| Formula | Symmetry | Case | Theory | Remark | Result | experiment |
|---|---|---|---|---|---|---|
| Sn4Ag3Li5O12 | C2/m | - | HSE06 | - | computed minimum direct band gap 2.89 eV | - |
| ordered Mg0.5Zn0.5Al2O4 | R-3m | - | r2SCAN | - | shear modulus 109 GPa; Young's modulus (Y) 277 GPa | - |
| MoHfN3 | Cmcm | (001) slab | r2SCAN | - | WF 4.03 eV | - |
| Y2ZnSe4 | P63mc | - | r2SCAN | - | E_f -1.77 eV atom⁻¹ | - |
| HfAl2Ge | I4/mmm | - | PBEsol | - | E_f -0.41 eV atom⁻¹ | - |
| CsTi12Mo6N21 | P-31m | - | r2SCAN | - | crystallographic density Dx 5.77 g/cc; crystal binding energy relative to isolated atoms 6.08 eV atom⁻¹; DOS(EF) 0.35 per eV per atom | - |
| Ir2HgSe4 | Fd-3m | - | r2SCAN | - | crystallographic density Dx 9.65 g/cc; decomposition energy (negative if stable) 10 meV/atom; crystal binding energy relative to isolated atoms 3.91 eV atom⁻¹ | - |
| Heusler GaVFe2 | - | (210) slab | r²SCAN+rVV10 | - | E_surf 2.72 J m⁻² | - |
| GaMg14NaS16 | I4/mmm | - | the study of doping limits (r²SCAN, against HSE06's band edges) | - | VBM-referenced Fermi energy at the hole-doping limit 0.98 eV; n-type doping limit below the conduction band minimum 1.24 eV; lower of the n-type and p-type doping limits 0.98 eV | - |
| Gd4Cr4SiO20 | I41/a | interstitial Cu | r2SCAN | - | E_bind (single Cu interstitial) 0.10 eV; partial atomic volume of a single added Cu atom -5.1 Å³; Δμ_tot of the cell upon incorporation of a single Cu atom 1 μB | - |
| Cs5As3O10 | P41212 | - | r²SCAN+rVV10 | - | E_f -1.84 eV atom⁻¹ | - |
| Mo3IrC2 | P-6m2 | - | r2SCAN | - | atomic volume 11.9 Å³ per atom | - |
| NbRuW17S35 | P3m1 | - | r²SCAN+rVV10 | the magnetic order is undecided | net magnetization 0.05 Bohr magnetons per atom | - |
| FeMoSi | Pnma | - | r²SCAN+rVV10 | - | maximum local moment m_max 2.40 μB; volume magnetization μ0M 0.00 T; spin polarization ratio at the Fermi energy (absolute value) 0.00 %; ferromagnetic stabilization energy relative to the lowest competing magnetic order -32 meV per magnetic atom | - |
| Al2Ru2NdCaB | I4mm | - | r2SCAN | - | shear modulus 61 GPa; Young's modulus (Y) 147 GPa | - |
| CuBi2NdO4Cl2 | I-4m2 | (001) slab, slab: large | the study of adsorption in HSE06 (starting from r²SCAN's structures) | - | CO adsorption energy (HSE06) -0.79 eV | - |
| TaZr3Ca23KO32 | Amm2 | - | r²SCAN0 | - | computed energy band gap 6.72 eV | - |
| ReAg63Al8 | I4/mmm | (110) surface, slab: large | r2SCAN | - | r²SCAN adsorption energy of H2O -0.31 eV; r²SCAN adsorption energy of NH3 -0.51 eV; r²SCAN relative adsorption energy ΔΔE_ads(H2O − NH3) 0.20 eV | - |
| Al3CuHf2 | P63/mmc | - | r2SCAN | - | shear modulus 97 GPa; Young's modulus (Y) 233 GPa | - |
| CdBa2O3 | Imm2 | - | r²SCAN+rVV10 | - | net magnetization 0.00 Bohr magnetons per atom | - |
| alpha-GaLiGeO4 | - | (21-31) slab | r2SCAN | perhaps lowered by a distortion | E_surf 1.37 J m⁻² | - |
| chalcopyrite GaCuTe2 | I-42d | - | HSE06 | - | computed minimum direct band gap 1.39 eV; bandgap calculated with spin–orbit coupling (SOC) 1.14 eV | band gap = 1.23 eV (chalcopyrite), band gap = 1.24 eV (at about 300 K) |
| PtNb2Ti3B8 | Pmmm | - | a learned potential, on a structure that the potential relaxed and DFT didn't | - | MLIP-relaxed volume (no DFT relaxation) 9.76 Å³ per atom; energy of formation ΔEf from a machine-learned interatomic potential at the geometry optimized with that potential rather than DFT -0.907 eV atom⁻¹; MLIP energy above competing phases (MLIP-relaxed structure, no DFT relaxation) 57 meV/atom | - |
| Si39C41 | P-4 | - | HSE06 | - | atomic volume 10.2 Å³ per atom | - |
| Ru2Tm3 | I4/mmm | - | r2SCAN | 4f levels left out | computed energy band gap 0.00 eV | - |
| RuY3O7 | C2221 | - | HSE06 | - | computed minimum direct band gap 2.45 eV; bandgap calculated with spin–orbit coupling (SOC) 2.24 eV | - |
| ScNa2SbSe4 | R-3m | - | HSE06 | - | computed energy band gap 1.47 eV | - |
| AlRh2Nd2 | Cmce | (010) slab | RPBE | - | nitrogen adsorption energy calculated with the RPBE functional -0.94 eV | - |
| BaKB3O6 | P6322 | - | r2SCAN | - | E_f -2.71 eV atom⁻¹ | - |
| SnMgLa2O6 | P21/c | - | r2SCAN | - | high-frequency dielectric constant ε∞ (r2SCAN) 4.23 | - |
| Cs3LaH6 | Fm-3m | - | PBEsol, at the ground state's structure | - | estimated EC − E_5d(Ce³⁺) 0.41 eV | - |
| Sn6InBiTe8 | P42/mmc | - | r2SCAN | - | atomic volume 32.4 Å³ per atom | - |